Calculated properties

## COSSi2 in Cc, no. 9
r²SCAN0 results
calculated band gap: 4.7 eV

## MnFe3 intermetallic in P4/mmm, no. 123, neutral Fe-on-Mn antisite defect, supercell of 32 atoms
PBEsol results
mean outward shift of the defect site's first shell of neighbours: 0.000 Å
largest shift of a host atom: 0.015 Å

## TiNbRu2 intermetallic in P4/mmm, no. 123, (110)-oriented surface, 4.3 Å thick
PBE results
remark: doubtful: it includes the strain energy of another functional's geometry
surface energy: 2.1 J/m²

## GaSbSe2Te in R3m, no. 160
PET-MAD-S 1.6 (machine-learned potential) results
remark: doubtful: it includes the strain energy of another functional's geometry
formation energy: -0.3 eV per atom

## InGaO3 (indium gallium oxide) in R-3, no. 148, (0001)-oriented surface, 9.4 Å thick
LDA results
ionization energy: 6.9 eV

## anti-CdCl2-type caesium oxide, N incorporated on the O sublattice, 25% N-doped
r²SCAN+D4 results
calculated gap between filled and empty levels: 0.519 eV

## TlGaTe2 (thallium gallium telluride) in I4/mcm, no. 140, (100)-oriented surface, 8.4 Å thick
LDA results
calculated band gap: 0.7 eV
lab value: bulk TlGaTe2 (I4/mcm): band gap = 1.2 eV (indirect)

## MnFe3Ni12 in P4/mmm, Co substituting for Ni (site 2 of 5), 4.17% Co
PBEsol results
lattice constant a: 3.487 Å
lattice constant c: 14.02 Å
mean distance from the doped site to its 12 nearest neighbours: 2.486 Å
change in volume per atom: -0.136 %

## Ta2O5 (tantala) in Cmmm, no. 65, N incorporated on the O sublattice (site 3 of 3), 20% N-doped
PBEsol results
calculated widest gap near the Fermi level: 0.545 eV
calculated gap between filled and empty levels: 0.114 eV
lab value: undoped Ta2O5 (phase not stated): band gap = 4.2 eV (300 K)

## 1T-tantalum(IV) sulfide in P-3m1, no. 164
PBE+D3(BJ) results
formation energy: -1.2 eV per atom
lab value: TaS2 (hexagonal): formation enthalpy = -354 kJ/mol (298 K)

## In2SeS in P-3m1, sheet, 1 layer
SevenNet-0+D3(BJ) (machine-learned potential) results
cleavage energy: 0.3 J/m²

## GaNbO4 (gallium niobate) in C2/m, no. 12, (100)-oriented surface, 17.9 Å thick
HSE06@PBE results
ionization energy: 8.9 eV

## CGe2Si in Pmn21, no. 31
PBEsol results
density of states within about 0.4 eV of the Fermi level: 0.258 states/eV per atom

## PtSSe in P21/m, no. 11, 2D form, 2-layer stack
rev-vdW-DF2 results
electron affinity: 4.9 eV

## MoS2Te2W in Cm, no. 8, 2D form, 2-layer stack
GLLB-SC results
calculated band gap: 1.7 eV

## YS (yttrium monosulfide) in Immm, no. 71
PET-MAD-S 1.6 (machine-learned potential) results
volume: 21 Å³ per atom
lab value: YS (Fm-3m): volume = 20.65 Å³/atom (diffraction)

## Ti2Ni2In intermetallic in P42/mnm, no. 136, (100)-oriented surface, 10.3 Å thick
PET-OMAD-S (machine-learned potential) results
surface energy: 1.9 J/m²

## TiTaNbC3 (titanium tantalum niobium carbide) in I4mm, no. 107
PBE results
formation energy: -0.8 eV per atom

## CoPt2Ni in Pmmm, (110) surface, 4.3 Å film
PBEsol results
mean distance to the nearest neighbour: 2.531 Å
distance between the film's outermost nuclei: 2.163 Å
shortest distance between two atoms: 2.486 Å

## SnS2 in Fd-3m
LDA results
remark: doubtful: it includes the strain energy of another functional's geometry
formation energy: -0.5 eV per atom
lab value: SnS2 (P-3m1): formation enthalpy = -0.577 eV/atom (298 K)

## ordered Hf0.5Ti0.5O2 in P2/c, no. 13
PBE results
shortest distance between two atoms: 1.932 Å

## AlN (aluminum nitride) in F-43m, no. 216, O incorporated on the N sublattice, site fraction 1/27
AM05 results
remark: doubtful
net spin moment of the cell: 0.318 μB
largest spin moment on one atom: 0.002 μB

## LiS6SbTi2 in R3, no. 146, neutral Li-on-Ti antisite defect (site 2 of 2), supercell of 30 atoms
PBE results
calculated widest gap near the Fermi level: 0.369 eV
calculated gap between filled and empty levels: 0.000 eV

## ScNbRu2Si2 in Pmn21
PET-OMat-S (machine-learned potential) results
formation energy: -0.8 eV per atom

## InGa2AlO6 in Cm, neutral O vacancy (next to 1 Ga and 2 In), 30-atom cell, from the pure elements
PBE results
remark: doubtful: it includes the strain energy of another functional's geometry
formation energy: 1.5 eV

## MgSe2O5 (magnesium diselenite) in Pbcn, no. 60, S incorporated on the Se sublattice, site fraction 1/8
PBEsol results
calculated widest gap near the Fermi level: 2.893 eV
calculated gap between filled and empty levels: 2.893 eV

## SrB6 in Pm-3m, (110) surface, 14.8 Å film
r2SCAN results
work function: 4.9 eV
lab value: SrB6 (Pm-3m): work function = 2.67 eV (Richardson constant 0.14 A/cm2K2)

## AlRu intermetallic, (110)-oriented slab, around 8 angstroms thick, outermost aluminum swapped out for gallium
LDA results
calculated band gap: 0.0 eV

## HfNbSe4 (hafnium niobium selenide) in P2/m, no. 10, 2D form, 1L nanosheet
PBE+D3(BJ) results
cleavage energy: 0.5 J/m²

## SeTeW in P-3m1, no. 164, 2D form, 2-layer stack
rev-vdW-DF2 results
mean distance to the nearest neighbour: 2.615 Å
height between the outermost atoms: 10.16 Å
mean spacing of the layers: 6.572 Å

## Zr2TaAu intermetallic in Ama2, no. 40
PBEsol results
formation energy: -0.3 eV per atom

## CuAl2-type chromium diantimonide(101) surface, 4.3 Å thick
LDA results
work function: 4.3 eV